Formula  Symmetry  Case  experiment  Theory  Result
potassium tantalum bismuth oxide (K$_3$Ta$_2$BiO$_9$)  P$\bar{3}$m1, #164  +2.25% (0001) biaxial strain, out-of-plane dimension fixed  -  HSE06  calculated smallest direct gap 2.870 eV; mean in-plane stress, positive in tension 8.685 GPa
Al3BP3As  Pmm2  -  -  HSE03+SOC  calculated smallest direct gap 1.084 eV
Cs3F2Br  P-3m1  -4.5% biaxial strain in the (10-10) plane  -  WC  calculated smallest direct gap 4.274 eV
MgZn2Se3  P-4m2  -  -  HSE06  calculated smallest direct gap 2.706 eV
GeSiO4  I41md  +2% uniaxial strain along [110]  -  GW (G₀W₀@r2SCAN)  calculated smallest direct gap 6.029 eV
NaLaTe2  P-3m1  -  -  HSE12  calculated smallest direct gap 2.822 eV
Hf2SnS3Se3  P3m1  -3% biaxial strain in the (0001) plane  -  HSE06+D3(BJ)  calculated smallest direct gap 1.697 eV; energy relative to the unstrained cell 23.05 meV/atom; mean in-plane stress, positive in tension -5.626 GPa
MgSiSe$_3$  R$\bar{3}$, #148  -  -  WC  calculated smallest direct gap 1.001 eV
scandium indium gallium nitride (ScIn$_2$Ga$_2$N$_5$)  R3m, #160  -  -  vdW-DF2  calculated smallest direct gap 0.766 eV
CdMg$_3$S$_2$Te$_2$  Pm, #6  -  -  HISS  calculated smallest direct gap 2.219 eV
Ga5P3As2  Cm  at 3 GPa  GaP0.6As0.4 (alloy, F-43m): smallest direct gap 2.16 eV (polycrystal, 1e+17 carriers per cm³, 300 K, electroreflectance)  HSE06  calculated smallest direct gap 2.508 eV
HfPtSSe$_3$  P3m1, #156  -  -  HSE06+D3  calculated smallest direct gap 1.685 eV
tungsten molybdenum selenide (WMoSe$_4$)  R3m, #160  -  WMoSe4 (alloy, P63/mmc): smallest direct gap 1.6 eV (80 K, reflectance)  GW (G₀W₀@HSE06)  calculated smallest direct gap 2.138 eV
Li6PO5I  F-43m  on the lattice of Li6PO5Br  -  PBEsol  calculated smallest direct gap 5.519 eV
BaMgPH  P63mc  -3% biaxial strain in the (0001) plane  -  HSE06  calculated smallest direct gap 2.256 eV; energy relative to the unstrained cell 14.23 meV/atom; mean in-plane stress, positive in tension -3.438 GPa
Na4AuIBrCl  P2/m  -0.8% uniaxial strain along [001]  -  PBE0  calculated smallest direct gap 3.537 eV